B2 nickel monoaluminide | revTPSS | volume: 11.7 Å³/atom [lab value: volume = 11.96 Å³/atom (diffraction)]
MAX-phase Ta₂GaC | r2SCAN | volume: 14.2 Å³/atom
GeSiC2 (P-6m2), at 1.5 GPa | r²SCAN+rVV10 | volume: 14.3 Å³/atom
BaAl₂PbO₆ (R3̄) | HSE06 | volume: 14.7 Å³/atom
ordered Mg₀.₅Hg₀.₅O (R3̄m) | PBEsol | volume: 13.3 Å³/atom
Mg2Pd2Al (Immm), +1.5% uniaxial strain along [001] | PET-OMAD-S (machine-learned potential) | volume: 17.4 Å³/atom
SrNiCuZn (R3m) | r2SCAN | volume: 19.9 Å³/atom
PbSi₄O₉ (C2) | r2SCAN | volume: 11.1 Å³/atom
TaV3Zn2C2 (P3m1) | r2SCAN | volume: 12.5 Å³/atom
RuCu₂Al (Pmmm) | LDA | volume: 12.1 Å³/atom
InSb₃SeTe₅ (R3m) | r²SCAN+D3(BJ)-ATM | volume: 31.6 Å³/atom
Pd5Si (R32) | SCAN+rVV10 | volume: 14.1 Å³/atom
Y₂PdAg (P4/mmm), biaxial ε∥ = +2%, (110) plane | PBEsol | volume: 22.3 Å³/atom
ordered BeSe₀.₄Te₀.₆ (I4̄m2) | MS2 | volume: 20.0 Å³/atom
BaCu₂GeSe₄ (I222), biaxial ε∥ = +0.75%, (001) plane | rev-vdW-DF2 | volume: 26.7 Å³/atom
ordered Ge₂.₅Si₁.₅C (R3m) | LDA | volume: 16.7 Å³/atom
ordered Ti₀.₂₅Hf₀.₇₅B (Pmm2) | optB86b-vdW | volume: 12.3 Å³/atom
SrMg₃S₄ (Cmmm) | PBEsol | volume: 19.7 Å³/atom
Li7P (Fm-3m) | BLYP | volume: 16.5 Å³/atom
HfSnSe₃Te (P3m1) | r²SCAN+rVV10 | volume: 27.2 Å³/atom
B2 RhAl (Pm-3m), -1% uniaxial strain along [110] | HSE06 | volume: 13.0 Å³/atom
ordered Nb₂Te₀.₂₅S₀.₇₅ (I4mm) | r²SCAN+rVV10+SOC | volume: 18.9 Å³/atom
ZrSi₂CGe₂ (Imm2), biaxial ε∥ = +3%, (100) plane | HISS | volume: 19.1 Å³/atom
TaNi₂ (Fd3̄m) | r2SCAN | volume: 12.6 Å³/atom [lab value: TaNi2 (I4/mmm): volume = 13.11 Å³/atom (diffraction)]